DFT results

At the PBE+D3(BJ) level, Hg3Au (P63/mmc) shows an energy of formation of 0.09 eV per atom.
According to MACE-MPA-0 (machine-learned potential), FeNbO4 (Cmcm) has a volume of 13.7 Å³ per atom. Experiment gives FeNbO4 (P2/c) a volume of 10.82 Å³/atom (diffraction).